1. Ta<sub>3</sub>W<sub>5</sub> [P4/mmm, No. 123]: r2SCAN volume 17 Å³ per atom
2. Rb2PdI6 [Fm-3m], (111) surface, 6.4 Å film: rev-vdW-DF2 ionization energy 5.5 eV
3. CsRbMg<sub>2</sub>Sb<sub>2</sub> [P4mm, No. 99], neutral cesium vacancy, 24-atom cell: HSE06 calculated widest gap near the Fermi level 1.558 eV, calculated gap between filled and empty levels 0.000 eV
4. CdS [P42/mnm], (100) surface, 10.6 Å film: HISS calculated band gap 2.9 eV; vs experimental value: bulk CdS (hexagonal, P63mc): band gap 2.42 eV
5. W2SSeTe2 [P3m1], neutral W vacancy (next to 3 S and 3 Te), 24-atom cell: TASK calculated gap between filled and empty levels 0.000 eV
6. Bi<sub>2</sub>S<sub>2</sub>Se, arsenic substitutional on selenium in a sheet, 1 in 7: r2SCAN net spin moment of the cell 1 μB, largest spin moment on one atom 0.299 μB
7. Ca<sub>2</sub>Pt<sub>3</sub>Sb [R-3m, No. 166]: r2SCAN lattice constant a 5.630 Å, lattice constant c 13.05 Å
8. Au<sub>4</sub>In<sub>7</sub>Bi [P-43m, No. 215]: HSE06 density of states within about 0.4 eV of the Fermi level 0.307 states/eV per atom
9. C40 tungsten disilicide, lanthanum substitutional on tungsten, 1 in 9: HSE06 calculated gap between filled and empty levels 0.000 eV
10. MgInAl [P4/nmm], neutral Al-on-In antisite, 54-atom cell: PBEsol (remark: doubtful) density of states within about 0.4 eV of the Fermi level 0.479 states/eV per atom
11. Ba3Si2GeO9 [R-3m]: evGW@r²SCAN calculated band gap 6.2 eV
12. ZrNAt [Pmmn]: HSE06+D3 volume 26 Å³ per atom
13. Zr<sub>3</sub>TiSb<sub>2</sub>As<sub>2</sub> [P3m1, No. 156], neutral titanium on the arsenic site (next to 3 Ti and 3 Zr), 32-atom cell, from the pure elements: r2SCAN formation energy 4.5 eV
14. ruthenium monosulfide [P4/nmm, No. 129], two-dimensional crystal, 2 layers: optB88-vdW density of states within about 0.2 eV of the Fermi level 0.295 states/eV per atom
15. 2H epsilon-gallium selenide: N12-SX calculated widest gap near the Fermi level 1.907 eV, calculated gap between filled and empty levels 1.907 eV; vs experimental value: band gap 2.01 eV (hexagonal layered, 300 K, photoluminescence)
16. Ag<sub>2</sub>GeSbS<sub>4</sub> [Pmn2<sub>1</sub>, No. 31]: r²SCAN+D3(BJ)-ATM calculated band gap 0.0 eV
17. MgAg<sub>2</sub>SiTe<sub>3</sub>S [Cm, No. 8]: r2SCAN formation energy -0.4 eV per atom
18. Cu<sub>2</sub>HfP<sub>2</sub> [P-3m1, No. 164], (0001)-oriented surface, 12.1 Å film: HSE06 (remark: doubtful: it includes the strain energy of another functional's geometry) surface energy 0.6 J/m²
19. Y2Rh2In [Immm]: SevenNet-l3i5 (machine-learned potential) shear modulus (Hill average) 26.10 GPa, Young's modulus (Hill average) 72.13 GPa, Poisson's ratio (Hill average) 0.382, longitudinal speed of sound in a polycrystal 4.228 km/s, transverse speed of sound in a polycrystal 1.847 km/s, elastic Debye temperature 222.8 K
20. Cu3Al4 [R-3m], (11-20) surface, 5.6 Å film: r²SCAN+D3(BJ) density of states within about 0.2 eV of the Fermi level 0.378 states/eV per atom
21. WMoS<sub>2</sub>Te<sub>2</sub> [P2<sub>1</sub>/m, No. 11], phosphorus substitutional on sulfur (next to 3 W), 1 in 8: rVV10 density of states within about 0.4 eV of the Fermi level 0.398 states/eV per atom
22. K<sub>3</sub>MgZn<sub>2</sub>As<sub>3</sub>O<sub>12</sub> [C2, No. 5]: MACE-MPA-0 (machine-learned potential) shear modulus (Hill average) 16.59 GPa, Young's modulus (Hill average) 44.46 GPa, highest zone-centre vibration of the computed cell 866.5 cm⁻¹, energy of mixing from KMgAsO4 and KZnAsO4 in the I-4 structure 0.337 meV/atom, Poisson's ratio (Hill average) 0.340, longitudinal speed of sound in a polycrystal 4.771 km/s
23. Sr<sub>2</sub>ScGaO<sub>5</sub> [Cm, No. 8], lead substitutional on gallium, 1 in 4: r2SCAN net spin moment of the cell 1 μB, largest spin moment on one atom 0.182 μB
24. MgAl<sub>2</sub>Se<sub>4</sub> [I-4, No. 82], iodine substitutional on selenium, 1 in 20: r2SCAN lattice constant a 5.805 Å, lattice constant c 10.78 Å, mean distance from the doped site to its 3 nearest neighbours 2.827 Å, change in volume per atom 1.452 %
25. Ir<sub>4</sub>InSe<sub>8</sub> [I-4m2, No. 119], neutral interstitial indium, 26-atom cell: r²SCAN+SOC density of states within about 0.4 eV of the Fermi level 0.151 states/eV per atom
26. Mg<sub>4</sub>Zn<sub>4</sub>S<sub>5</sub>Se<sub>3</sub> [P3m1, No. 156], arsenic substitutional on selenium (site 3 of 3), 1 in 9: PBEsol (remark: doubtful: the moment doesn't fit the electron count, so bands are partly filled on this k-mesh) net spin moment of the cell 0.556 μB, largest spin moment on one atom 0.210 μB
27. KBaTa<sub>2</sub>O<sub>6</sub> [I4/mmm, No. 139], nitrogen substitutional on oxygen, 1 in 18: r²SCAN+D3(BJ) density of states within about 0.4 eV of the Fermi level 0.149 states/eV per atom
28. CaNbO3 [R-3m]: optPBE-vdW density of states within about 0.4 eV of the Fermi level 0.254 states/eV per atom
29. TaIr<sub>2</sub>Cu [P4/mmm, No. 123]: rev-vdW-DF2 density of states within about 0.4 eV of the Fermi level 0.292 states/eV per atom
30. cobalt phosphoselenide [Pbca, No. 61]: HSE06 shear modulus (Hill average) 117.8 GPa, Young's modulus (Hill average) 274.6 GPa, Poisson's ratio (Hill average) 0.166, longitudinal speed of sound in a polycrystal 6.767 km/s, transverse speed of sound in a polycrystal 4.283 km/s, elastic Debye temperature 574.5 K
31. Pt3Al [Pm-3m], Pd substituting for Al, 12.5% Pd: PBEsol density of states within about 0.4 eV of the Fermi level 0.743 states/eV per atom
32. Ru<sub>3</sub>GaAl<sub>2</sub> [Cmmm, No. 65], neutral ruthenium vacancy (next to 6 Al and 2 Ga), 24-atom cell, from the pure elements: HSE06 (remark: doubtful: it includes the strain energy of another functional's geometry) formation energy 1.3 eV